Calculated properties

monoclinic BaMnBi<sub>2</sub>O<sub>8</sub> (space group C2/m) by DFT-HSE06 => largest spin moment on one atom 2.929 μB
CuCl<sub>2</sub>, freestanding sheet, uniaxial ΔL/L<sub>0</sub> = -2.4% along the in-plane direction orthogonal to a shortest lattice vector by HSE03 => largest spin moment on one atom 0.621 μB
triclinic C<sub>12</sub>H<sub>12</sub>Cl<sub>4</sub>CuN<sub>2</sub> (space group P-1) by DFT (LDA) (remark: doubtful: the run may have ended in a false, metastable or unconverged electronic or spin state) => largest spin moment on one atom 0.000 μB
trigonal Hf<sub>2</sub>WV<sub>2</sub>Se<sub>10</sub> (space group P-3m1) by HISS => largest spin moment on one atom 1.927 μB
hexagonal VAg<sub>3</sub> (space group P6<sub>3</sub>/mmc) by DFT-HSE06 => largest spin moment on one atom 2.903 μB
FeMn2TiO6 (space group R3) by DFT-HSE06 => largest spin moment on one atom 4.450 μB
CsNiO2 (space group Cmcm), spins ferromagnetic by SCAN0 => largest spin moment on one atom 0.520 μB
tetragonal Pt<sub>5</sub>Ni (space group P4/mmm), antiferromagnetic order between adjacent (110) planes by DFT-PBEsol (remark: doubtful) => largest spin moment on one atom 0.000 μB, spin polarisation near the Fermi level -7.09 %
Fe4Co4SiGe3 (space group Cm) by DFT-r2SCAN (remark: doubtful: this method may have relaxed the cell to another structure than the given one) => largest spin moment on one atom 2.896 μB
Ca2MnO3 (space group Immm) by LMBJ => largest spin moment on one atom 4.512 μB
monoclinic MnSbS<sub>2</sub>Br (space group C2/m), -1% (001) biaxial strain by HSEsol => largest spin moment on one atom 4.534 μB
monoclinic U<sub>2</sub>CoS<sub>5</sub> (space group C2/c), +1.5% (001) biaxial strain by HISS => largest spin moment on one atom 1.853 μB
trigonal Cr<sub>4</sub>ZrSe<sub>8</sub> (space group P-3m1), antiferromagnetic order between adjacent (10-10) planes by DFT-HSE06 => largest spin moment on one atom 3.007 μB
trigonal TlNiScF<sub>6</sub> (space group P312) by SCAN+rVV10 => largest spin moment on one atom 1.760 μB
trigonal SnVS<sub>4</sub> (space group P-3m1) by HISS => largest spin moment on one atom 1.140 μB
trigonal CsScMnI<sub>6</sub> (space group P312), +3% (0001) biaxial strain, out-of-plane dimension fixed by B1WC => largest spin moment on one atom 4.478 μB
trigonal MgMoF<sub>6</sub> (space group P-31c), -0.8% (0001) biaxial strain by HSE12s => largest spin moment on one atom 1.315 μB
ScHfCoZn (space group P4mm), spins ferromagnetic by vdW-DF-cx (remark: doubtful) => largest spin moment on one atom 0.250 μB
Cd2NiO3 (space group P-3m1) by HSE03 => largest spin moment on one atom 1.702 μB
alpha-oxygen (O), -1% uniaxial strain parallel to [010] by rev-vdW-DF2 => largest spin moment on one atom 0.808 μB
monoclinic PtZrVTe<sub>6</sub> (space group Cm) by r²SCAN+rVV10 => largest spin moment on one atom 1.923 μB
cubic Ca<sub>2</sub>RuBiO<sub>6</sub> (space group Fm-3m) by DFT-r2SCAN => largest spin moment on one atom 2.156 μB
tetragonal EuSrTi<sub>2</sub>O<sub>6</sub> (space group I-42m) by DFT-r2SCAN => largest spin moment on one atom 6.384 μB
orthorhombic Ca<sub>2</sub>MnSe<sub>3</sub> (space group Cmcm), FM spin arrangement by MGGAC => largest spin moment on one atom 4.374 μB
monoclinic Rb<sub>2</sub>Ni<sub>2</sub>ZnO<sub>4</sub> (space group C2/c) by PBE+U => largest spin moment on one atom 1.770 μB
rhombohedral MoTlF<sub>6</sub> (space group R-3) by DFT-HSE06 => largest spin moment on one atom 0.855 μB
Fe2Co3 (space group P3m1), -1% uniaxial strain along [0001] by DFT-PBEsol => largest spin moment on one atom 2.449 μB, energy relative to the unstrained cell 1.039 meV/atom, uniaxial stress, positive in tension -3.075 GPa
W2VTe4Se2 (space group P3m1) by r²SCAN+rVV10 => largest spin moment on one atom 1.268 μB
tetragonal UCoGa<sub>5</sub> (space group P4/mmm) by DFT (LDA) => largest spin moment on one atom 1.297 μB
wolframite-type NiMoO<sub>4</sub>, uniaxially strained by +1.6% along [010], zero transverse strain by PBEsol+U => largest spin moment on one atom 1.734 μB; vs lab value: unstrained NiMoO4 (C2/m): ordered moment 1.62 μB (for Ni, 1.5 K, neutron powder diffraction)
Cs2MnF5 (space group P4/mmm), +1.5% biaxial strain in the (001) plane by BEEF-vdW (remark: not the ground state) => largest spin moment on one atom 3.673 μB, magnetocrystalline anisotropy (positive for an easy axis) 0.123 meV/atom, magnetocrystalline anisotropy per volume (positive for an easy axis) 0.913 MJ/m³, orbital moment of the most magnetic element -0.031 μB
rhombohedral CaPuO<sub>4</sub> (space group R-3m) by MVS => largest spin moment on one atom 2.504 μB